DFT results

## Co7 Mo3 Ti3 in R3m, rhombohedral, biaxial ε∥ = -1.5%, (11-20) plane
MACE-MPA-0 (machine-learned potential) results
average volume per atom: 13 Å^3/atom

## KTaO3 in Pm-3m
revTPSS results
average volume per atom: 13 Å^3/atom
experimental value: volume 12.69 Å³/atom (298 K, diffraction)

## Ba3C in P63/mcm
PBE results
average volume per atom: 48 Å^3/atom

## Ge2 N8 Si1 Sn3 in Pm, monoclinic
PET-MAD-S 1.6 (machine-learned potential) results
average volume per atom: 14 Å^3/atom

## Sc3AlN4 in R-3m, +0.75% biaxial strain in the (10-10) plane
PBEsol results
average volume per atom: 11 Å^3/atom

## ScTaSnAs in Pmmn
PBEsol results
average volume per atom: 20 Å^3/atom

## TaSi7C8 in R3m
GFN1-xTB (tight binding) results
average volume per atom: 12 Å^3/atom

## GeSiO4 in C2, -1.6% biaxial strain in the (001) plane
SevenNet-l3i5 (machine-learned potential) results
average volume per atom: 16 Å^3/atom